Calculated properties

In experiments on MoN (P63mc), the shear modulus is 190 GPa (ultrasonic sound velocities).
Task: estimate the GGA-PBEsol result for WC-type molybdenum mononitride.
Answer: rigidity modulus 186 GPa and Young's modulus 480 GPa

Task: estimate the r²SCAN result for I$_{3}$KP$_{2}$Sr$_{4}$ (Immm).
Answer: rigidity modulus 15 GPa and Young's modulus 38 GPa

Q: What does r²SCAN give for Nb$_{2}$MnCo$_{5}$B$_{2}$ (niobium manganese cobalt boride) (P4/mbm)?
A: The rigidity modulus is 139 GPa and the Young's modulus is 348 GPa.

Task: estimate the r2SCAN+U result for Ca$_{4}$NdV$_{3}$O$_{13}$ (calcium neodymium vanadium oxide) (P$\bar{3}$).
Answer: rigidity modulus 34 GPa and Young's modulus 88 GPa

Task: estimate the r²SCAN result for α-hafnium nitride bromide.
Answer: rigidity modulus 25 GPa and Young's modulus 59 GPa

Q: What does r²SCAN give for LaYN$_{2}$ (lanthanum yttrium nitride) (Pna2$_{1}$)?
A: The rigidity modulus is 27 GPa and the Young's modulus is 75 GPa.

Q: What does r²SCAN give for LiBaCuS$_{2}$ (lithium barium copper sulfide) (Fddd)?
A: The rigidity modulus is 32 GPa and the Young's modulus is 82 GPa.

Q: What does r2SCAN+rVV10 give for AgFSSr (P4/nmm)?
A: The rigidity modulus is 34 GPa and the Young's modulus is 87 GPa.

Q: What does r2SCAN+rVV10 give for Sr2AlSbO6 (Fm-3m)?
A: The rigidity modulus is 122 GPa and the Young's modulus is 299 GPa.

Task: estimate the r²SCAN result for the La-Nd-Ir compound LaNd$_{2}$Ir$_{6}$ (Imma).
Answer: rigidity modulus 78 GPa and Young's modulus 206 GPa

Task: estimate the r²SCAN result for AlV$_{2}$O$_{4}$ (aluminum vanadium oxide) (P2/m).
Answer: rigidity modulus 117 GPa and Young's modulus 279 GPa

Q: What does r²SCAN give for Co5Ni2Pt5 (P21/m)?
A: The rigidity modulus is 91 GPa and the Young's modulus is 239 GPa.